First-principles data

Measurements on Zn2SrAs2 (P-3m1) find a = 4.223, c = 7.268 Å (powder X-ray diffraction). Zn₂SrAs₂ [P3̄m1, No. 164] was studied in r2SCAN meta-GGA, where its density equals 5.451 g/cm³, its mean distance to the nearest neighbour equals 2.660 Å, its lattice constant a equals 4.218 Å, its lattice constant c equals 7.280 Å and its mean distance from the As site to its 4 nearest neighbours equals 2.553 Å.
AlCuRhPt [P4₂/mmc, No. 131] was studied in HISS, where its density of states within about 0.2 eV of the Fermi level equals 0.248 states/eV per atom.
Within HSE06 hybrid DFT, AlSc₂Na₃Sb₃H₃ [R3, No. 146] (remark: without LO-TO splitting) is found to have a highest zone-center phonon frequency of 1497 cm⁻¹.
Al₂Ga₃InSb₆ [Pmm2, No. 25] was studied in DFT (PBEsol) (remark: without LO-TO splitting), where its highest zone-center phonon frequency equals 320 cm⁻¹.
When PtSn2 (Fm-3m) is measured, the volume is 22.19 Å³/atom (diffraction). Within DFT (PBEsol), fluorite-type PtSn2 [Fm-3m] is found to have a volume of 22.4 Å³ per atom.
Within HSE06 hybrid DFT, Ba2SrInC [P4/mmm] (on the lattice of Ba2SrInO) is found to have a density of states within about 0.2 eV of the Fermi level of 1.294 states/eV per atom.
Within DFT (PBEsol), SnNi₂Er₂ [Immm, No. 71] (lattice parameters set to Y₂Ni₂Sn values) is found to have a mean distance to the nearest neighbour of 2.643 Å and a mean distance from the Er site to its 15 nearest neighbours of 3.211 Å.
cubic spinel V₂CdO₄ was studied in PBEsol+DMFT (remark: not the ground state), where its largest lasting moment of a d shell in the paramagnet equals 1.946 μB and its largest instantaneous moment of a d shell equals 2.140 μB.
Within HSE06 hybrid DFT, BaSWO6 [P3] (remark: without LO-TO splitting) is found to have a highest zone-center phonon frequency of 1040 cm⁻¹.
Within DFT-LDA, NiAs-type aluminium arsenide [P6₃/mmc, No. 194] (biaxial ε∥ = -2.4%, (0001) plane) is found to have a lowest optical phonon at the zone centre (negative if imaginary) of 149.6 cm⁻¹.
Within PET-OMAD-S (machine-learned potential), LiNaS [P4/nmm, No. 129] is found to have a volume of 17.2 Å³ per atom.
In the lab, CdTe (F-43m) shows a band gap of 1.45 eV (cubic). Within DD-RSH-CAM, cadmium(II) telluride is found to have a computed smallest direct gap of 1.730 eV.